DFT results

DFT (PBEsol) predicts that paramelaconite (Cu4O3) has a volume of 11.7 Å³ per atom. Measurements on Cu4O3 (I41/amd) find a volume of 12.09 Å³/atom (diffraction).

r²SCANh predicts that NaAg16Cu7P8S32 (I-4) has a formation energy of -0.35 eV per atom.

r2SCAN meta-GGA predicts that CsPaO3 (No. 221) has a net magnetic moment of 0.00 μB per atom.

r²SCAN+rVV10 predicts that Nd5Te7 (No. 12) (remark: 4f moments left out) has a net magnetic moment of 0.00 μB per atom.